First-principles data

Janus SnSSe in #156 by r²SCAN+rVV10 -> V/N 24.7 Å³ per atom
zinc-blende aluminum nitride(110), slab thickness = 4.7 Å by GGA-PBE -> E_vac − E_VBM 5.16 eV; vs experiment: AlN (P63mc): ionisation energy = 9.5 eV (air-exposed epitaxial film, unchanged after sputter and anneal, synchrotron ARUPS)
molybdenum diphosphide(100) in #12, slab thickness = 14.7 Å by GGA-PBEsol -> electronic density of states near the Fermi level (within about 0.2 eV) 0.333 states/eV per atom
Ge1 La1 O8 Si1 Ta1(100) in #119, slab thickness = 10.4 Å by rSCAN -> CBM depth below vacuum 4.21 eV
Al2 Cu1 Mn1 in #123 by DFT-LDA -> electronic density of states near the Fermi level (within about 0.2 eV) 0.417 states/eV per atom, average Fermi velocity 4.579 10⁵ m/s, spin polarization near the Fermi level -6.32 %, maximum spin magnetic moment on a single atom 2.347 μ_B
Ca4Bi2O in I4/mmm, (100) surface, 9.4 Å film by DFT-LDA -> CBM depth below vacuum 2.37 eV
InGaAlAs3 in P3m1, (11-20) surface, 6.2 Å film by HSE06@PBE -> E_vac − E_VBM 5.48 eV
β-tungsten diphosphide, neutral phosphorus vacancy (VP) (5-fold site), in the phosphorus-rich limit, using a cell of 36 atoms by PET-OMat-S (machine-learned potential) -> E_f 2.65 eV
SrCaZrRuO6 in I-4 by GGA-PBE (remark: doubtful: it includes the strain energy of another functional's geometry) -> enthalpy of formation -2.54 eV atom⁻¹
beta-copper(I) tetraiodomercurate(II) in #121, (101) face, slab thickness = 11.1 Å by SevenNet-0 (machine-learned potential) -> surface energy σ 0.07 J/m2
MoGaAs in Fmm2, under +0.8% of biaxial strain in the (110) plane by GGA-PBEsol -> electronic density of states near the Fermi level (within about 0.4 eV) 0.277 states/eV per atom
Ce1 O8 Zr3 in #221 by r2SCAN meta-GGA (remark: doubtful) -> electron band mass 7.85 m_0
wulfenite (lead molybdate) by PET-OMat-S (machine-learned potential) -> V/N 15.5 Å³ per atom; vs experiment: volume = 14.90 Å³/atom (diffraction)
C2 Ge1 Si5 in #25 by GFN1-xTB (tight binding) -> electronic density of states near the Fermi level (within about 0.4 eV) 0.049 states/eV per atom
ZrTi4N5 in Immm by r2SCAN meta-GGA -> electronic density of states near the Fermi level (within about 0.4 eV) 0.415 states/eV per atom
As1 Sb1 Si1 Zn1 in #160, neutral arsenic vacancy (VAs), supercell of 28 atoms by GGA-PBEsol -> mean outward NN displacement Δr around the defect 0.026 angstrom, maximum displacement of a host atom from its unrelaxed position 0.530 angstrom
Mo1 S4 Ta1 in #187 by SCAN -> electronic density of states near the Fermi level (within about 0.4 eV) 0.320 states/eV per atom
Ge1 Si1 in #156 by GGA-PBE -> lattice parameter a 3.969 angstrom, lattice parameter c 9.715 angstrom, calculated density 3.785 g/cm3, average nearest-neighbor distance 2.411 angstrom, smallest separation between two non-hydrogen atoms 2.370 angstrom
Ge1 Sn1 in #156, neutral tin vacancy (VSn) (site 1 of 3), supercell of 24 atoms by GGA-PBEsol -> mean outward NN displacement Δr around the defect -0.260 angstrom, maximum displacement of a host atom from its unrelaxed position 0.540 angstrom
Al2 S1 Se1, neutral selenium vacancy (VSe) in a sheet, 36-atom supercell, elemental reference states by SevenNet-0 (machine-learned potential) -> E_f 2.06 eV
Bi1 Sb1 Te3 in #12, isolated sheet, 2-layer stack by PBE+D3(BJ) -> average nearest-neighbor distance 3.034 angstrom, thickness between the outermost atoms 17.59 angstrom, average spacing between adjacent layers 10.11 angstrom
Al5 As4 Ga1 Sb2 in #8 by GGA-PBE (remark: doubtful) -> average ε_∞ 11.25, directionally averaged long-wavelength refractive index 3.354
Ba2NbTiO6 in P4/mmm, neutral O interstitial, 30-atom cell, from the pure elements by vdW-DF-cx (remark: doubtful: it includes the strain energy of another functional's geometry) -> E_f -0.63 eV
Ge2 Si1 Sn3 in #156 by GGA-PBEsol -> V/N 28.1 Å³ per atom
Hf3 O8 Si1(010) in #65, slab thickness = 9.9 Å by r2SCAN meta-GGA -> E_vac − E_VBM 7.45 eV
Co3 Fe4 Ni1 in #123 by SevenNet-l3i5 (machine-learned potential) (remark: doubtful: it relaxed to a cell whose proportions differ from the given one's by over 8%) -> enthalpy of formation -0.09 eV atom⁻¹
H4 Hf1 Zr1(010) in #12, slab thickness = 7.0 Å by PET-MAD-S 1.6 (machine-learned potential) -> surface energy σ 1.84 J/m2
lanthanum scandate in #12 by MS2 (remark: doubtful: it includes the strain energy of another functional's geometry) -> enthalpy of formation -3.63 eV atom⁻¹
SnO2, (001) film, about 8 Å thick, with Se for the outermost O by SCAN -> calculated energy gap 0.90 eV
Ag1 Cs1 F3 in #140 by r2SCAN meta-GGA -> lattice parameter a 6.334 angstrom, lattice parameter c 8.722 angstrom, calculated density 5.653 g/cm3, average nearest-neighbor distance 2.322 angstrom, average distance between Cs and its 12 nearest neighbours 3.141 angstrom; vs experiment: a = 6.489, c = 8.52 Å (tetragonal distorted perovskite)
In4PAsSb2 in R3m, neutral P-on-As antisite, 32-atom cell by r2SCAN meta-GGA -> mean outward NN displacement Δr around the defect -0.057 angstrom, maximum displacement of a host atom from its unrelaxed position 0.071 angstrom
Ba1 Br6 Th1 in #51, scandium on the thorium site (ScTh), substitution level 1/4 by r²SCAN+D3(BJ) -> substitutional energy 3.84 eV